| compound | space group | system | method | remark | result | experiment |
|---|---|---|---|---|---|---|
| antifluorite sodium oxide | - | - | PBEsol | - | cell length a 5.540 Å; ρ 2.422 g/cm3; nearest-neighbor distance averaged over all atoms 2.399 Å; mean nearest-neighbour (NN) distance of oxygen for a coordination number of 8 2.399 Å | a = 5.55 Å (295 K), density = 2.39 g/cm³ (fluorite, X-ray) |
| Ta2WCN2 | P-6m2 | - | r2SCAN | - | E_f -0.7 eV per atom | - |
| ZnO | F-43m | +2% uniaxial strain along [001] | PET-MAD-S 1.6+D3(BJ) (machine-learned potential) | - | strain energy Es 0.693 meV/atom; stress along the uniaxial loading direction (positive for tension) 1.035 GPa | - |
| gamma-titanium aluminide | - | -3% isotropic strain within the (001) plane | optB88-vdW | - | ab-plane ρ × λ 7.801 10⁻¹⁶ Ω m²; ρλ figure of merit for c-axis transport 9.150 10⁻¹⁶ Ω m²; average in-plane normal stress (+ tensile, − compressive) -5.595 GPa | - |
| zinc selenide | - | -1% isotropic strain within the (111) plane | PBE | - | calculated Eg 1.2 eV | unstrained ZnSe (F-43m): band gap = 2.58 eV (298 K, direct) |
| W2PbBaO8 | I-4 | - | PET-OMAD-S (machine-learned potential) | - | G_VRH 22.13 GPa; isotropic Young's modulus in the Voigt–Reuss–Hill (VRH) scheme 59.63 GPa; largest normal-mode wavenumber at the simulation cell's Brillouin-zone center 901.1 cm-1; E_mix (ref. PbWO4 and BaWO4, both I41/a) 5.490 meV/atom; Poisson's ratio (Hill) 0.347; longitudinal sound speed in the polycrystalline material 3.571 km/s | - |
| sodium chloride | - | -0.75% isotropic strain within the (001) plane | GW (G₀W₀@PBE) | - | calculated Eg 8.1 eV | unstrained NaCl (Fm-3m): band gap = 8.8 eV (single crystal, approximate, from Wannier-Mott exciton series limit) |
| Ca4SeS3 | Pm-3m | - | PBE | - | directionally averaged hole effective mass (harmonic mean) 0.466 m_0; E_mix (ref. CaS and CaSe, both Fm-3m) 12.93 meV/atom | - |
| VNbTi2N4 | Cmmm | - | r2SCAN+D3(BJ)-ATM+SOC | doubtful: it includes the strain energy of another functional's geometry | E_f -1.6 eV per atom | - |
| FeTi | Pm-3m | - | PBEsol | without LO-TO splitting | highest phonon wavenumber at q = 0 (without LO–TO splitting) 252 cm-1 | - |
| RbLuSe2 | R-3m | - | PBEsol | - | ρ 6.085 g/cm3; nearest-neighbor distance averaged over all atoms 2.954 Å; cell length a 4.097 Å; lattice parameter c 23.56 Å; Se-site bond length averaged over the 3 nearest neighbours 2.815 Å | a = 4.129, c = 23.614 Å (153 K, X-ray diffraction) |
| TiAgPtRu | F-43m | - | PBEsol | - | direction-averaged ρλ 10.13 10⁻¹⁶ Ω m² | - |